First-principles data

Within DFT (PBE), ordered Mg₀.₂Zn₀.₈O (space group R3m, #160) is found to have a calculated Eg^dir of 0.926 eV. Experimentally, Mg0.2Zn0.8O (alloy, Fm-3m) has a smallest direct gap of 4.73 eV (film, abstract says band gap). ordered Zn₀.₅Cd₀.₅Te (space group P3m1, #156) (uniaxial strain ∥ [112̄0]: -1.5%) was studied in GLLB-SC, where its calculated Eg^dir equals 1.162 eV. Within GW (G₀W₀@PBE), ZrHf₂S₃Se₃ (space group P3m1, #156) ((0001)-plane biaxial strain: +1.5%) is found to have a calculated Eg^dir of 1.979 eV. Within HSE06@PBE, cubic yttrium oxide is found to have a calculated Eg^dir of 5.826 eV. When it is measured, the band gap is 5.6 eV (cubic). Within r²SCAN+rVV10, ordered HfS₀.₅Se₀.₇₅Te₀.₇₅ (space group P3m1, #156) (remark: doubtful: the gap is so narrow that the bands may be crossed or inverted) is found to have a calculated Eg^dir of 0.571 eV. Within DFT (PBEsol), rutile-type ZrO2 (space group P42/mnm) is found to have a calculated Eg^dir of 3.384 eV. Experiment gives ZrO2 (monoclinic, P21/c) a smallest direct gap of 5.3 eV (electron energy loss spectroscopy). A nanosheet of tungsten disulfide (WS₂) (+3% uniaxial strain along the shortest lattice vector) was studied in PBE0@PBE, where its calculated Eg^dir equals 2.777 eV. Within PBE+D3(BJ), BiSbS₂I₂ (space group Pmn2₁, #31) (uniaxial strain ∥ [100]: +1.5%) is found to have a calculated Eg^dir of 1.642 eV. Within DFT (PBE), InSc₂N₃ (space group C2/m, #12) ((001)-plane biaxial strain: -0.8%) is found to have a calculated Eg^dir of 1.024 eV. Within HSE06@PBE, Ge2ZrSnO6 (space group R3m) is found to have a calculated Eg^dir of 4.082 eV. Within hybrid DFT (HSE06), Pb₂SnS₃ (space group Immm, #71) ((001)-plane biaxial strain: +1.5%) is found to have a calculated Eg^dir of 0.337 eV. rock-salt AgCl (space group Fm-3m) (+1.5% uniaxial strain along [110], other dimensions held) was studied in HSE06@PBE, where its calculated Eg^dir equals 4.622 eV. Measurements on unstrained AgCl (Fm-3m) find a smallest direct gap of 5.15 eV (single crystal, direct transition at zone centre). Within HSE06@PBE, PbSnO₂ (space group Cmc2₁, #36) (biaxially strained by +4.5% in the (001) plane, cell otherwise fixed) is found to have a calculated Eg^dir of 2.587 eV. ordered CsSnCl₁.₅Br₁.₅ (space group Pmm2, #25) ((001)-plane biaxial strain: +1.2%) was studied in DFT (r2SCAN), where its calculated Eg^dir equals 1.221 eV. Measurements on unstrained CsSnCl1.5Br1.5 (alloy, Pm-3m) find a band gap of 2.26 eV (diffuse reflectance). Within GFN1-xTB (tight binding), ReMo₂NbS₈ (space group Imm2, #44) is found to have a calculated Eg^dir of 1.030 eV. Within RPBE, SnPbCs₂Cl₆ (space group P4/m, #83) is found to have a calculated Eg^dir of 1.859 eV.